First-principles data

formula; space group; method; remark; result; measured
zinc-blende cadmium telluride; No. 216; PBEsol+D3(BJ); -; "Poisson's ratio (Hill average) 0.376; longitudinal speed of sound in a polycrystal 3.239 km/s; transverse speed of sound in a polycrystal 1.444 km/s; elastic Debye temperature 150.4 K"; Poisson's ratio 0.4, longitudinal speed of sound 3.08 km/s, transverse speed of sound 1.7 km/s (zincblende, 300 K), Debye temperature 162.7 K (single crystal, from elastic constants)
B2 ScAl; -; DFT-r2SCAN; -; Poisson's ratio (Hill average) 0.257; -
Cd₂Al₃CrS₈; No. 166; DFT-PBE; -; "Poisson's ratio (Hill average) 0.313; longitudinal speed of sound in a polycrystal 5.842 km/s; transverse speed of sound in a polycrystal 3.046 km/s; elastic Debye temperature 375.0 K"; -
SnSi2GeO8; C2; DFT-PBEsol; doubtful; Poisson's ratio (Hill average) -0.017; -
rock-salt yttrium bismuthide; -; DFT-PBE; -; "Poisson's ratio (Hill average) 0.263; longitudinal speed of sound in a polycrystal 3.496 km/s; transverse speed of sound in a polycrystal 1.982 km/s; elastic Debye temperature 207.2 K"; -
BaCaRu₂O₆; No. 225; DFT-PBE; -; "Poisson's ratio (Hill average) 0.289; longitudinal speed of sound in a polycrystal 6.468 km/s; transverse speed of sound in a polycrystal 3.526 km/s; elastic Debye temperature 503.0 K"; -
NaCdGa₂; No. 225; MACE-MPA-0 (machine-learned potential); -; Poisson's ratio (Hill average) 0.374; -
Na₂LiAlF₆; No. 225; DFT-PBE; -; "Poisson's ratio (Hill average) 0.257; longitudinal speed of sound in a polycrystal 5.951 km/s; transverse speed of sound in a polycrystal 3.403 km/s; elastic Debye temperature 504.3 K"; -
alpha-germanium; -; GFN1-xTB (tight binding); -; "Poisson's ratio (Hill average) 0.291; longitudinal speed of sound in a polycrystal 4.809 km/s; transverse speed of sound in a polycrystal 2.611 km/s; elastic Debye temperature 299.0 K"; Poisson's ratio 0.26 (diamond, 300 K), longitudinal speed of sound 5400 m/s (low frequency), transverse speed of sound 3.1 km/s (293 K), Debye temperature 370 K (diamond structure, approximate value)
RbAsO₃; No. 221; DFT (LDA); -; "Poisson's ratio (Hill average) 0.145; longitudinal speed of sound in a polycrystal 6.968 km/s; transverse speed of sound in a polycrystal 4.488 km/s; elastic Debye temperature 650.0 K"; -
body-centered cubic lithium; -; DFT-r2SCAN; -; Poisson's ratio (Hill average) 0.353; Poisson's ratio 0.36 (bcc)
fcc silver; -; DFT-r2SCAN; -; "Poisson's ratio (Hill average) 0.367; longitudinal speed of sound in a polycrystal 3.729 km/s; transverse speed of sound in a polycrystal 1.708 km/s; elastic Debye temperature 221.8 K"; Poisson's ratio 0.367 (293 K, isotropic aggregate), longitudinal speed of sound 3650 m/s (298 K), transverse speed of sound 1610 m/s (298 K), Debye temperature 225 K (fcc)
Al₃InSb₃As; No. 160; DFT-PBEsol; doubtful; Poisson's ratio (Hill average) 0.281; -
bcc tantalum; -; DFT-PBE; -; "Poisson's ratio (Hill average) 0.345; longitudinal speed of sound in a polycrystal 4.185 km/s; transverse speed of sound in a polycrystal 2.034 km/s; elastic Debye temperature 258.2 K"; Poisson's ratio 0.342 (bcc), longitudinal speed of sound 4.158 km/s (cubic, 0 K), transverse speed of sound 2.03 km/s, Debye temperature 240 K (low-temperature value)
MgZnSc₄O₈; No. 216; SevenNet-l3i5 (machine-learned potential); -; "Poisson's ratio (Hill average) 0.293; longitudinal speed of sound in a polycrystal 7.745 km/s; transverse speed of sound in a polycrystal 4.192 km/s; elastic Debye temperature 604.6 K"; -
zinc-blende cadmium sulfide; -; DFT-r2SCAN; -; "Poisson's ratio (Hill average) 0.373; longitudinal speed of sound in a polycrystal 4.209 km/s; transverse speed of sound in a polycrystal 1.897 km/s; elastic Debye temperature 216.5 K"; "CdS (P63mc): Poisson's ratio 0.364 (isotropic average of measured elastic constants), Debye temperature 215 K (from elastic constants, low-temperature limit, T = 0); CdS (hexagonal, class 6mm, P63mc): transverse speed of sound 1800 m/s (piezoelectrically stiffened shear mode v4D); CdS (wurtzite, P63mc): longitudinal speed of sound 4.24 km/s"
TaFe₃; No. 225; DFT-r2SCAN; -; "Poisson's ratio (Hill average) 0.327; longitudinal speed of sound in a polycrystal 4.881 km/s; transverse speed of sound in a polycrystal 2.474 km/s; elastic Debye temperature 350.4 K"; -
delta-hafnium nitride; -; DFT-PBEsol; -; "Poisson's ratio (Hill average) 0.257; longitudinal speed of sound in a polycrystal 6.070 km/s; transverse speed of sound in a polycrystal 3.469 km/s; elastic Debye temperature 511.1 K"; Poisson's ratio 0.25 (cubic), Debye temperature 421 K (B1, calorimetric, computed per mole of metal atoms, not per mole of all atoms, low-temperature specific heat)
rock-salt magnesium oxide; -; DFT-PBE; -; "Poisson's ratio (Hill average) 0.188; longitudinal speed of sound in a polycrystal 9.456 km/s; transverse speed of sound in a polycrystal 5.859 km/s; elastic Debye temperature 905.8 K"; Poisson's ratio 0.185 (rock salt, 300 K, Hill average of single-crystal constants, ultrasonic pulse), longitudinal speed of sound 9.771 km/s (polycrystal, 99.95% dense, 295 K, ultrasonic interferometry), transverse speed of sound 6.039 km/s (rock salt, 293 K, Hill average of single-crystal constants, resonance), Debye temperature 950 K (cubic, single crystal)
Ge₅C₃; No. 215; PET-OMat-S (machine-learned potential); -; "Poisson's ratio (Hill average) 0.213; Vickers hardness (empirical estimate) 13.44 GPa; longitudinal speed of sound in a polycrystal 6.580 km/s; transverse speed of sound in a polycrystal 3.975 km/s; elastic Debye temperature 534.0 K"; -
body-centered cubic barium; -; DFT-PBE; -; "Poisson's ratio (Hill average) 0.230; longitudinal speed of sound in a polycrystal 2.138 km/s; transverse speed of sound in a polycrystal 1.266 km/s; elastic Debye temperature 104.8 K"; Poisson's ratio 0.28 (bcc, polycrystal, derived from measured elastic moduli), longitudinal speed of sound 2.16 km/s, transverse speed of sound 1160 m/s, or 1.16 km/s (295 K), Debye temperature 110 K (approximate value)
face-centered cubic aluminum; -; DFT-PBEsol; -; "Poisson's ratio (Hill average) 0.337; longitudinal speed of sound in a polycrystal 6.628 km/s; transverse speed of sound in a polycrystal 3.283 km/s; elastic Debye temperature 433.2 K"; Poisson's ratio 0.33 (fcc), longitudinal speed of sound 6.42 km/s (approximate), transverse speed of sound 3.12 km/s (298 K, isotropic medium value), Debye temperature 426 K (calorimetric)
Co₃Ag; No. 221; DFT-PBEsol; -; "Poisson's ratio (Hill average) 0.301; longitudinal speed of sound in a polycrystal 5.559 km/s; transverse speed of sound in a polycrystal 2.968 km/s; elastic Debye temperature 431.4 K"; -
rock-salt magnesium selenide; -; DFT-PBEsol; -; "Poisson's ratio (Hill average) 0.223; longitudinal speed of sound in a polycrystal 5.427 km/s; transverse speed of sound in a polycrystal 3.241 km/s; elastic Debye temperature 392.1 K"; -